crystal & symmetry & system & functional & remark & result & experimental value \\
\hline
GaRhRuMn & R3m, no. 160 & - & DFT-PBEsol & - & cell volume per atom 13.1 Å³ per atom & - \\
Fe2ZrGe2 & I4/mmm & - & DFT-PBEsol & - & crystallographic density Dx 7.958 g/cm3; average nearest-neighbor distance 2.433 angstrom & - \\
wurtzite HgS & P63mc, no. 186 & - & DFT-HSE06 & - & computed min. direct gap 0.459 eV & HgS (P3221): band gap = 2.0 eV \\
Mn2SiGe & P21 & - & DFT-PBEsol & - & computed VBM–CBM gap 0.00 eV & - \\
GaCo4Fe3 & P4/mmm, no. 123 & - & PET-OMat-S (machine-learned potential) & without LO-TO splitting & highest optical phonon frequency at Γ 294 cm-1 & - \\
NaLuAg2Cl6 & R3 & at 6 GPa & MACE-MPA-0 (machine-learned potential) & - & cell volume per atom 22.2 Å³ per atom & - \\
δ′-NbN & - & [0001]–[1-100] shear strain: +1.12% & BLYP & - & computed VBM–CBM gap 0.00 eV & unstrained NbN (Fm-3m): band gap = 0 eV (a metal, no gap) \\
Cu4Si & I4/m, no. 87 & - & DFT-PBEsol & - & bulk modulus B 168 GPa & - \\
NiPdNa2O4 & P2/m, no. 10 & spin-parallel state & AM05 & - & net spin moment 0.23 Bohr magnetons per atom & - \\
NbTaN & Cm, no. 8 & - & PET-OMAD-S (machine-learned potential) & - & cell volume per atom 13.2 Å³ per atom & - \\
C20H8Cl2Mn2O8S2 & P-1, no. 2 & - & DFT-r2SCAN & - & computed VBM–CBM gap 2.26 eV & - \\
Sn2VS6 & C2/m, no. 12 & - & DFT (LDA) & doubtful: it includes the strain energy of another functional's geometry & formation enthalpy -0.57 eV/atom & - \\
Au3Ag3La2Sr & P-62m, no. 189 & - & PET-OMat-S (machine-learned potential) & - & lowest zone-center optical phonon frequency (negative if imaginary) 36.86 cm-1 & - \\
ZrS & P4/nmm, no. 129 & biaxial ε∥ = -1.5%, (110) plane & DFT-r2SCAN & - & cell volume per atom 17.6 Å³ per atom & unstrained ZrS (P4/nmm): volume = 19.88 Å³/atom (diffraction) \\
Al3Ga3InAs7 & R3m, no. 160 & - & PET-OMAD-S (machine-learned potential) & - & elastic stiffness coefficient c44 29.63 GPa; Voigt-Reuss-Hill Poisson ratio ν_VRH 0.273; empirically predicted hardness HV 5.109 GPa; longitudinal wave velocity of the polycrystalline aggregate 4.809 km s⁻¹; polycrystalline transverse sound velocity 2.689 km s⁻¹; ΘD (elastic) 310.9 K & - \\
Rh2CoFe5 & I4/mmm, no. 139 & - & DFT-r2SCAN & - & net spin moment 2.34 Bohr magnetons per atom & - \\